We ran r2SCAN on Ca₅SiO₄(AsO₄)₂ in P2₁2₁2₁ and found that its volume is 14 Å3/atom.

When C6H6N2O2 (P21/c) is measured, the volume is 9.37 Å³/atom (295 K, diffraction). When C₆H₆N₂O₂ in P2₁/c is calculated with r2SCAN+rVV10, the volume is 9 Å3/atom.